Computed values

pyrite-type CdSe$_{2}$ (Pa$\bar{3}$, No. 205) was studied in r²SCAN+rVV10, where its magnetic moment equals 0.00 μB per atom. monoclinic Cl$_{2}$O$_{11}$Te$_{6}$ (P2$_{1}$, No. 4) was studied in r²SCAN+D4 (remark: without LO-TO splitting), where its highest optical phonon frequency at Γ equals 813 cm^-1. Within r²SCAN+rVV10, CsAsO2 (Cc) (gap: HSE06, wavelength: 589, thickness: 500) is found to have a calculated Kane energy parameter of the lowest vertical band-to-band transition of 1.43 eV. tetragonal Cs$_{3}$F$_{6}$Y (I4/mmm, No. 139) was studied in r²SCAN+rVV10, where its lowest optical phonon frequency at Γ equals -125 cm^-1 and its highest phonon frequency at Γ with the non-analytical term correction equals 504 cm^-1. rhombohedral Au$_{3}$Pd$_{5}$Th$_{6}$ (R3, No. 146) was studied in r2SCAN, where its crystal density equals 12.74 g/cm^3, its decomposition energy ΔE$_{d}$ (compound minus competing phases) equals 5 meV atom⁻¹, its cohesion energy equals 5.53 eV per atom and its electronic density of states at the Fermi level N(E$_{F}$) equals 0.74 per eV per atom. trigonal AsGaSi (P3m1, No. 156) was studied in r2SCAN, where its V/N equals 21.9 A^3/atom. Within r²SCAN+rVV10, tetragonal Bi$_{2}$CoHf$_{2}$Ir (I$\bar{4}$2d, No. 122) is found to have a conduction-band density of states effective mass of 0.16 m_e, an effective electron mass m$_{n}$* in the direction of lowest mass of 0.19 m_e, an electron effective mass in the heaviest direction of 0.19 m_e, an interband spacing to the next-higher band at the electron band edge of 0.39 eV, a DOS effective mass m$_{d}$* for holes of 0.53 m_e and a minimum eigenvalue of the hole effective-mass tensor of 0.41 m_e. Within the Bethe-Salpeter equation (on r²SCAN's bands), β-Li$_{3}$O$_{4}$Ta is found to have a total oscillator strength per unit volume of the lowest-energy bright exciton of 0.13 per nm³, a singlet–triplet energy gap ΔE$_{ST}$ of 345.7 meV, an oscillator strength of the first bright exciton along its strongest polarization direction of 0.4 per nm³, a BSE binding energy of the lowest singlet exciton of 1.372 eV, a splitting between the lowest singlet and the lowest bright exciton of 53 meV and an energy difference ΔE between the first non-dark singlet state and the lowest singlet state of 0.000 meV. Within HSE06, skippenite (Bi2TeSe2) (R-3m) is found to have a calculated electronic band gap of 1.20 eV. In experiments on Bi2TeSe2 (alloy, R-3m), the band gap is 0.25 eV (ARPES at 10-80 K). Within HSE06+D3, monoclinic Br$_{5}$CsGe$_{2}$ (Cm, No. 8) is found to have a V/N of 32.7 A^3/atom. orthorhombic Cd$_{2}$O$_{3}$Zn (Cmc2$_{1}$, No. 36) was studied in r²SCAN with independent particles and r²SCAN's gap, where absorption reaches 1 per μm, where its photon energy at which the absorption coefficient reaches 1 μm⁻¹ equals 0.43 eV. Within r2SCAN, orthorhombic AuCa$_{2}$LiP$_{2}$ (Pnma, No. 62) is found to have a static dielectric constant ε$_{0}$ of 28.3. Within r²SCAN+D4, averaged at 300 K, monoclinic As$_{3}$Ge$_{2}$Li (Cc, No. 9) is found to have an avg. m$_{h}$* of 0.29 m_e. Within r2SCAN, trigonal AgI (P3m1, No. 156) (remark: without LO-TO splitting) is found to have a highest optical phonon frequency at Γ of 122 cm^-1. Experiment gives AgI (P63mc) a highest zone-centre phonon of 112 cm⁻¹ (nanostructure, Raman scattering). Within a calculation of effective masses (r²SCAN on HSE06's structure, without spin-orbit coupling), orthorhombic AcGaO$_{3}$ (Cmcm, No. 63) is found to have a minimum eigenvalue of the hole effective-mass tensor of 0.73 m_e, an energy separation to the next band at the valence band maximum of 0.34 eV, a smallest vertical gap to the next band up among states near the conduction band edge of 2.17 eV and a closest approach in energy of the top valence band to the next lower band around the VBM of 0.00 eV. rhombohedral Ag$_{2}$O$_{6}$TaV (R3, No. 146) was studied in DD-r²SCANH with spin-orbit coupling, where its calculated electronic band gap equals 2.67 eV. tetragonal CNScZr (P4/mmm, No. 123) was studied in r2SCAN, where its magnetic moment equals 0.00 μB per atom. rhombohedral CsPt$_{2}$S$_{3}$ (R$\bar{3}$m, No. 166) (start: r²SCAN) was studied in GW (G₀W₀@r²SCAN), where its calculated electronic band gap equals 2.23 eV. triclinic Ge$_{2}$HSi (P1, No. 1) was studied in r²SCAN+rVV10, where its crystal density equals 4.02 g/cm^3, its decomposition energy ΔE$_{d}$ (compound minus competing phases) equals 29 meV atom⁻¹ and its cohesion energy equals 3.79 eV per atom. Within r²SCAN+rVV10, PtMoS (P4/nmm) is found to have a magnetic moment of 0.00 μB per atom. Within r²SCAN+rVV10, orthorhombic Ag$_{2}$IInS$_{2}$ (Cmc2$_{1}$, No. 36) is found to have an enthalpy of formation of -0.43 eV per atom. cubic O$_{3}$Te (Fd$\bar{3}$m, No. 227) was studied in evGW0 from r²SCAN, where its smallest direct gap from eigenvalue self-consistent GW0 equals 3.59 eV. Within r2SCAN, hexagonal CClSc$_{2}$ (P6$_{3}$/mmc, No. 194) is found to have an enthalpy of formation of -1.40 eV per atom. A15 SbTi$_{3}$ was studied in PBEsol, where its crystal density equals 6.45 g/cm^3 and its electronic density of states at the Fermi level N(E$_{F}$) equals 1.75 per eV per atom. Within PBEsol, Reuss's bound at 300 K, NdRe4Si2 (Cmmm) is found to have a bulk modulus in the Reuss approximation at 300 K calculated with the PBEsol functional of 183 GPa. Within r2SCAN, Hf2S (P-3m1) is found to have a magnetic moment of 0.00 μB per atom. tetragonal CdPbYb$_{2}$ (P4/mmm, No. 123) was studied in PBEsol, where its phonon-limited electrical resistivity at 300 K in the lowest-resistivity direction equals 14.05 micro-ohm cm, its electrical resistivity anisotropy ratio (max/min) equals 1.44, its resistivity due to phonon scattering at 77 K, calculated with Ziman's formula equals 3.56 micro-ohm cm, its temperature coefficient of the phonon-limited resistivity at 300 K equals 0.339 % per K, its Drude transport lifetime τ$_{tr}$ at T = 300 K equals 18.7 fs and its plasma frequency (PBEsol) equals 4.09 eV. Within HSE06, triclinic BBeH$_{2}$O$_{5}$Sb (P1, No. 1) is found to have a calculated electronic band gap of 4.98 eV. orthorhombic Cl$_{2}$KNa (Imma, No. 74) was studied in r2SCAN, where its ion-clamped dielectric constant equals 2.35. Within r²SCAN+rVV10, monoclinic Br$_{2}$OTa (C2/m, No. 12) (temperature: 300) is found to have a highest directional κ$_{L}$ at 300 K (r2SCAN+vdW) of 14.3 W m-1 K-1, an average lattice thermal conductivity κ$_{L}$ at 300 K without isotope scattering (Boltzmann transport equation, r2SCAN) of 9.35 W m-1 K-1, a four-phonon scattering rate of heat-carrying phonons normalized to their total rate at 300 K (Boltzmann equation, r2SCAN functional) of 11 % and a MFP below which phonons contribute 50% of κ$_{lat}$ at 300 K (r²SCAN, BTE) of 28.2 nm. Within r2SCAN, tetragonal HfN$_{4}$ScTi$_{2}$ (P4/mmm, No. 123) is found to have a V/N of 10.5 A^3/atom. HgIn2Se2 (P63/mmc) was studied in r²SCAN+rVV10, where its magnetic moment equals 0.00 μB per atom.